Computed values

HSE06+D3 run on AgCuAl₂Te₄ (I4̄) finished: calculated Eg = 2.33 eV
hybrid DFT (HSE06) run on K4Mg3ZnP4 (P-42m) finished: calculated Eg = 2.17 eV
r²SCAN+rVV10 run on AgCdBeAlS4 (Pc) finished: calculated Eg = 2.71 eV
r²SCAN+rVV10 run on Cu3BS3 (Pnma) finished: calculated Eg = 0.30 eV
hybrid DFT (HSE06) run on Ba₃VSe₅ (P6₃/mcm) finished: calculated Eg = 0.51 eV
hybrid DFT (HSE06) run on YZn₂AuO₄ (P3̄m1) finished: calculated Eg = 2.68 eV
GW (G0W0@r²SCAN) run on NaGaSe₂ (I4̄2d), start: r²SCAN finished: calculated Eg = 3.44 eV
hybrid DFT (HSE06) run on delafossite AuAlO₂ (R3̄m) finished: calculated Eg = 1.74 eV
hybrid DFT (HSE06) run on Na₂BiSbO₆ (R3) finished: calculated Eg = 3.18 eV
DFT (r2SCAN) run on CaGe (Pnma) finished: calculated Eg = 0.00 eV
DFT (r2SCAN) run on Ti₂GeSi₃ (C222₁) finished: calculated Eg = 0.00 eV
r²SCAN+U run on TaMoO₅ (C2/m) finished: calculated Eg = 1.51 eV
hybrid DFT (HSE06) run on Mg₂ZrO₄ (P4₁22) finished: calculated Eg = 6.31 eV
hybrid DFT (HSE06) run on CsBa₂Pu₂O₆F (Cmcm) finished: calculated Eg = 2.54 eV
HSE06 with spin-orbit coupling run on Y₂Bi₄O₈Te (Cmmm) finished: calculated Eg = 0.00 eV
hybrid DFT (HSE06) run on Sr3CrO5 (P4/ncc) finished: calculated Eg = 3.55 eV
DFT (r2SCAN) run on LiTl₂In₃F₁₂ (R3̄m) finished: calculated Eg = 5.15 eV
hybrid DFT (HSE06) run on NaBaSr₄GeSe₅ (Amm2) finished: calculated Eg = 1.98 eV
G0W0 with spin-orbit coupling run on SbS₂ (C2/m) finished: calculated Eg = 1.70 eV
HSE06 with spin-orbit coupling run on Cd2TeSe (I-42d) finished: calculated Eg = 1.25 eV
r²SCANh run on PbLa7GaAl7O24 (R3) finished: calculated Eg = 1.48 eV
hybrid DFT (HSE06) run on AgSnF₆ (P1̄) finished: calculated Eg = 2.89 eV
HSEsol run on PbCu₁₆Be₇Ge₇SiTe₃₂ (P1) finished: calculated Eg = 0.79 eV
hybrid DFT (HSE06) run on Ir2Si3S3 (R-3) finished: calculated Eg = 1.77 eV
r²SCAN+rVV10 run on Mg₂SnSiP₄ (P1) finished: calculated Eg = 1.86 eV
hybrid DFT (HSE06) run on LiCu4Cd10Ga5S20 (I-4) finished: calculated Eg = 1.94 eV
G0W0 with spin-orbit coupling run on Mg₄Zn₂As₂Te₃ (I4̄m2) finished: calculated Eg = 1.26 eV
DFT (r2SCAN) run on CaLaPd₆ (P4mm), NM calculation finished: calculated Eg = 0.00 eV
DFT (r2SCAN) run on Ti₅N₆ (Cmc2₁) finished: calculated Eg = 0.00 eV
r²SCAN+rVV10 run on SrSiN₂ (P2₁/c) finished: calculated Eg = 3.32 eV; vs experiment: optical gap = 4.2 eV (roughly, at an unstated temperature)
hybrid DFT (HSE06) run on BaThS₃ (Cmcm) finished: calculated Eg = 2.79 eV
hybrid DFT (HSE06) run on (S₁₂)(CO₂) (R3̄m) finished: calculated Eg = 3.39 eV